First-principles data

With HSE06@PBE, we obtain for a neutral Si-on-Sn antisite in SnSiO4 (space group C2221) (24-atom cell) a calculated largest gap near E_F of 5.169 eV and a calculated energy gap between occupied and unoccupied states of 5.169 eV.
With PBE, we obtain for a neutral native B interstitial in GaBP₂ (space group P3m1, #156) (calculated in a cell of 36 atoms) a calculated largest gap near E_F of 0.227 eV and a calculated energy gap between occupied and unoccupied states of 0.000 eV.
With HSE06, we obtain for a neutral H interstitial in MnPS3 (space group C2/m) (30-atom cell) a calculated largest gap near E_F of 2.009 eV and a calculated energy gap between occupied and unoccupied states of 0.000 eV. As measured, undoped MnPS3 (C2/m) has an optical gap of 2.94 eV (with localised transitions between d levels at lower energies, at 5 K).
With HSE06, we obtain for Al2SeS (space group P-6m2) a calculated largest gap near E_F of 2.016 eV and a calculated energy gap between occupied and unoccupied states of 2.016 eV.
With HSE06@PBE, we obtain for SnPb₄S₂Se₃ (space group C2/m, #12) a calculated largest gap near E_F of 0.521 eV and a calculated energy gap between occupied and unoccupied states of 0.521 eV.
Calculations on PbSiC2 (space group R3m) (under -1% of biaxial strain in the (0001) plane (on the ordered crystal's own axes)) with HSE06@PBE yield a calculated largest gap near E_F of 1.172 eV and a calculated energy gap between occupied and unoccupied states of 1.172 eV.
Calculations on a neutral P-on-In antisite (site 5 of 6) in In6P5Sb (space group P1) (36-atom cell) with rev-vdW-DF2 yield a calculated largest gap near E_F of 0.380 eV and a calculated energy gap between occupied and unoccupied states of 0.380 eV. Experimentally, In6P5Sb (alloy, F-43m) has a band gap of 1.03 eV (film, 10 K, fit to optical absorption spectrum).
With PBE0, we obtain for Cu substituting for Zn in Cd2ZnTe3 (space group I-4m2) (1 in 5) a calculated largest gap near E_F of 1.351 eV and a largest atomic spin magnetic moment of 0.088 Bohr magnetons.
Calculations on substitutional S on the Cl site in LiCl (space group R3̄m, #166) (doped with 12.5% sulfur and biaxially strained by +1% in the (111) plane) with PBE+D3(BJ) yield a calculated largest gap near E_F of 5.028 eV and a calculated energy gap between occupied and unoccupied states of 0.000 eV. In the lab, undoped LiCl (NaCl structure, Fm-3m) shows a band gap of 9.4 eV.
With AM05, we obtain for Se substituting for F (next to 3 F, 1 Lu, 3 O and 3 Y) in LuYO2F2 (space group R3m) (1 in 8) a calculated largest gap near E_F of 4.400 eV and a calculated energy gap between occupied and unoccupied states of 0.000 eV.
With PBE, we obtain for InAl3P4 (space group P3m1) a calculated largest gap near E_F of 1.483 eV and a calculated energy gap between occupied and unoccupied states of 1.483 eV.
With HSE06@PBE, we obtain for ordered Mg₀.₂₅Zn₀.₇₅O (space group Cm, #8) (with -2.4% equibiaxial strain applied parallel to (112̄0)) a calculated largest gap near E_F of 3.025 eV and a calculated energy gap between occupied and unoccupied states of 3.025 eV. In the lab, Mg0.25Zn0.75O (alloy, P63mc) shows a band gap of 3.83 eV (film, optical absorption).
Calculations on Hg substituting for Ga in CuAu-ordered Ga2PAs (space group P-4m2) (5% Hg) with LDA yield a calculated largest gap near E_F of 0.869 eV and a calculated energy gap between occupied and unoccupied states of 0.000 eV. When undoped Ga2PAs (alloy, F-43m) is measured, the band gap is 2.0 eV (300 K).
With GLLB-SC, we obtain for a neutral S vacancy (next to 1 Cd and 3 Zn) in CdZn2S2Se (space group P3m1) (24-atom cell) a calculated largest gap near E_F of 2.029 eV and a calculated energy gap between occupied and unoccupied states of 2.029 eV.
Calculations on substitutional Ga on the Si site (site 1 of 2) in ordered Ge₀.₂₅Si₀.₇₅O₂ (space group C2, #5) (1 of 6 replaced) with optB88-vdW yield a calculated largest gap near E_F of 4.465 eV and a calculated energy gap between occupied and unoccupied states of 0.000 eV.
Calculations on a neutral Te vacancy (site 1 of 3) in a sheet of Bi2Sb2S3Te3 (20-atom cell) with HSE06@PBE yield a calculated largest gap near E_F of 0.586 eV and a calculated energy gap between occupied and unoccupied states of 0.586 eV.
With PBEsol, we obtain for SnRbCsI₆ (space group F4̄3m, #216) a calculated largest gap near E_F of 1.883 eV and a calculated energy gap between occupied and unoccupied states of 0.000 eV.
Calculations on Y substituting for Ca in anhydrite (CaSO4) (space group Cmcm) (25% Y) with PBEsol yield a calculated largest gap near E_F of 5.816 eV and a calculated energy gap between occupied and unoccupied states of 0.000 eV.
Calculations on substitutional Cu on the Zn site (site 6 of 6) in 18R-ZnS (16.7% Cu doping) with PBE+D3 yield a calculated largest gap near E_F of 1.469 eV and a calculated energy gap between occupied and unoccupied states of 0.000 eV. In experiments on undoped ZnS (phase not stated), the band gap is 3.66 eV (300 K).
Calculations on ordered Ga₀.₅Al₀.₅As (space group P3m1, #156) with HSE06 yield a calculated largest gap near E_F of 1.761 eV and a calculated energy gap between occupied and unoccupied states of 1.761 eV.
Calculations on Si substituting for Hf in HfZrO4 (space group Cmmm) (1 in 4) with HSE06@PBE yield a calculated largest gap near E_F of 4.914 eV and a calculated energy gap between occupied and unoccupied states of 4.914 eV.
Calculations on a 2D slab of ordered W₀.₅Mo₀.₅Se₂ with PBE yield a calculated largest gap near E_F of 1.461 eV and a calculated energy gap between occupied and unoccupied states of 1.461 eV.
With rSCAN, we obtain for wurtzite GaAs (space group P6₃mc, #186) a calculated largest gap near E_F of 0.556 eV and a calculated energy gap between occupied and unoccupied states of 0.556 eV. When GaAs (cubic, F-43m) is measured, the band gap is 1.42 eV (direct).
Calculations on Ga₂In₂SSe₃ (space group P3m1, #156) with r2SCAN+rVV10 yield a calculated largest gap near E_F of 1.121 eV and a calculated energy gap between occupied and unoccupied states of 1.121 eV.
Calculations on SiGe (space group P-6m2) with HSE06 yield a calculated largest gap near E_F of 1.068 eV and a calculated energy gap between occupied and unoccupied states of 1.068 eV. Experimentally, Si0.5Ge0.5 (alloy, amorphous) has an optical gap of 1.43 eV (film, hydrogenated a-Si,Ge:H, about 50 at.% Ge, magnetron sputtered, Tauc plot).
With r2SCAN, we obtain for neutral S on the Na site (site 2 of 2) in β-NaS (space group P6₃/mmc, #194) (calculated in a cell of 32 atoms) a calculated largest gap near E_F of 1.081 eV and a calculated energy gap between occupied and unoccupied states of 0.191 eV.
Calculations on substitutional Al on the C site in bütschliite CaK₂C₂O₆ (25% Al doping) with LDA yield a calculated largest gap near E_F of 3.875 eV and a calculated energy gap between occupied and unoccupied states of 0.000 eV.
With HSE06@PBE, we obtain for neutral O in an interstitial position in orthorhombic CaF₂ (calculated in a cell of 24 atoms) a calculated largest gap near E_F of 6.761 eV and a calculated energy gap between occupied and unoccupied states of 6.761 eV. Measurements on undoped CaF2 (Fm-3m) find a band gap of 12.0 eV.
Calculations on Al₂InN₃ (space group P3m1, #156) with PBE0 yield a calculated largest gap near E_F of 2.901 eV and a calculated energy gap between occupied and unoccupied states of 2.901 eV.
With PBE+D3(BJ), we obtain for substitutional Si on the Al site in AlB₂N₃ (space group I4̄m2, #119) (1 of 5 replaced) a calculated largest gap near E_F of 3.142 eV and a calculated energy gap between occupied and unoccupied states of 0.000 eV.
Calculations on ScGe2SbTe5 (space group P3m1) with HSE06 yield a calculated largest gap near E_F of 0.671 eV and a calculated energy gap between occupied and unoccupied states of 0.671 eV.
With PBE+D4, we obtain for a neutral Au monovacancy in AuRb (space group Pm3̄m, #221) (calculated in a cell of 32 atoms) a calculated largest gap near E_F of 0.485 eV and a calculated energy gap between occupied and unoccupied states of 0.000 eV.